Compound & Symmetry & System & experiment & Functional & Result \\
\hline
lutetium iridium indium boride (Lu$_2$Ir$_5$InB$_2$) & Cmmm & - & - & r2SCAN & volume 14.9 Å3/atom \\
BeP2N4 & R-3 & - & - & r2SCAN & enthalpy of formation -0.85 eV atom⁻¹ \\
mercury cadmium oxide (HgCd$_5$O$_6$) & C2/m & - & - & HSE06 & total magnetic moment per atom 0.00 μB per atom \\
MgInAlS4 & Imma & - & - & r2SCAN+rVV10 & calculated electronic band gap 1.52 eV \\
GaZnYLaGeAsO$_2$ & R3m & - & - & HSE06 with spin-orbit coupling where it matters, over all directions & electron effective mass 0.35 mₑ \\
Bi$_2$DyO$_4$Cl & P4/mmm & - & volume 16.52 Å³/atom (diffraction) & r2SCAN & volume 16.7 Å3/atom \\
wurtzite MgTe & P63mc & - & volume 32.42 Å³/atom (diffraction) & HSE06+D3 & volume 32.0 Å3/atom \\
tetragonal ULi$_3$F$_6$ & P4/nmm, no. 129 & - & - & r2SCAN+U & calculated electronic band gap 1.88 eV \\
CsRb4SnP3 & P21/c & - & - & r2SCAN+rVV10 & enthalpy of formation -0.48 eV atom⁻¹ \\
cubic perovskite NbSrO$_3$ & Pm-3m & - & - & r2SCAN & absolute reflectance anisotropy between polarizations at 555 nm 0 points \\
copper magnesium titanium oxide (CuMgTiO$_4$) & Imma & - & - & r2SCAN+U & volume 10.9 Å3/atom \\
tungsten ruthenium boride (WRuB$_6$) & Imm2 & - & - & r2SCAN & enthalpy of formation -0.26 eV atom⁻¹ \\
Zn2SnSeSCl4 & Pmm2 & - & - & r2SCAN+rVV10 & calculated E$_P$ at the smallest direct gap 0.00 eV \\
yttrium zirconium nitride (YZr$_2$N$_3$) & P4/nmm & spin-orbit: if heavy & - & r2SCAN with the coupling to phonons & Sommerfeld coefficient γ (r2SCAN, SOC-corrected where applicable) 7.00 mJ/(mol K²) \\
chromium molybdenum selenide (CrMoSe$_4$) & Pm & - & - & r2SCAN+rVV10 & enthalpy of formation -0.62 eV atom⁻¹ \\
TiFeGdPbO$_6$ & P2$_1$ & - & - & r2SCAN & total magnetic moment per atom 0.00 μB per atom \\
beta-divanadium nitride & - & - & - & phonons alone in r2SCAN, at 300 K & electronic mean free path ℓ at room temperature from r²SCAN, with any spin–orbit coupling correction included 3.7 nm; phonon-limited electrical resistivity at room temperature (r2SCAN, including any spin-orbit correction) 37.14 μΩ-cm \\
platinum(IV) sulfate (Pt(SO$_4$)$_2$) & P-3 & - & - & HSE06 & hole Fermi surface complexity factor (HSE06) 2.3; m$_h$* in the lightest direction (HSE06) 3.13 mₑ; m$_h$* in the heaviest direction (HSE06) 4.48 mₑ; minimum vertical separation between the two highest valence bands near the VBM (HSE06) 0.29 eV; assured N$_v$*K* for holes (HSE06) 2.2; assured HSE06 hole DOS effective mass 5.21 mₑ \\
sodium zinc tin antimonide (NaZnSnSb) & P2$_1$ & - & - & HSE06 & calculated E$_g$ (direct) 0.65 eV \\
TiGaCdLaO$_6$ & Pc & - & - & r2SCANh & volume 11.4 Å3/atom \\
Cu$_2$SCl & R3m & (0001) face & - & r2SCAN & surface formation energy 0.15 J m-2 \\
LuNiSi & Pnma & (101) surface, no spin & - & r2SCAN & work function 3.12 eV \\
lead zinc fluoride (PbZnF$_6$) & R-3 & - & volume 13.86 Å³/atom (diffraction) & r2SCAN & volume 13.8 Å3/atom \\
gamma-tellurium dioxide & - & wavelength: 193 & - & HSE06 & refractive index n at 193 nm from the HSE06 band structure 2.19; Δn at 193 nm (HSE06 bands) 0.374 \\